First-principles data

formula & symmetry & method & volume [Å³ per atom] & measured \\
\hline
monoclinic CaSn(AsO4)2 & C2/m & DFT (r2SCAN) & 13.6 & - \\
orthorhombic La7Co2Ga2 & Cmmm & DFT (r2SCAN) & 29.0 & - \\
tetragonal Rb2FeCl4 & I4/mmm & r2SCAN+U+rVV10 & 28.2 & - \\
triclinic Cs2Cr2O7 & P-1 & DFT (r2SCAN) & 20.2 & - \\
triclinic C16H16FN3O4 & P-1 & r2SCAN+rVV10 & 8.9 & - \\
Sc6GeSi2S3 & C2/m & DFT (r2SCAN) & 19.3 & - \\
orthorhombic Sc2ZnB2 & Cmmm & DFT (r2SCAN) & 13.4 & - \\
NH4VO2(HPO4) & Pca21 & r2SCAN+rVV10 & 9.5 & volume 9.93 Å³/atom (diffraction) \\
Sr3Pt7B2 & R-3m & DFT (r2SCAN) & 17.4 & - \\
cubic HfCo4Cu & F-43m & DFT (r2SCAN) & 12.6 & - \\
trigonal K2Pt(CN)6 & P-31m & DFT (r2SCAN) & 21.3 & volume 21.02 Å³/atom (296 K, diffraction) \\
orthorhombic KNa2Pu2O7 & Cmcm & DFT (r2SCAN) & 15.0 & - \\
rhombohedral TlYCl6 & R-3 & r2SCAN+rVV10 & 26.3 & - \\
monoclinic PbMnIn2Br6 & P2_1/c & r2SCAN+U+rVV10 & 31.4 & - \\
tetragonal MgCrPt6 & P4/mmm & DFT (r2SCAN) & 15.0 & - \\
BaScAu & P4/nmm & DFT (r2SCAN) & 30.2 & - \\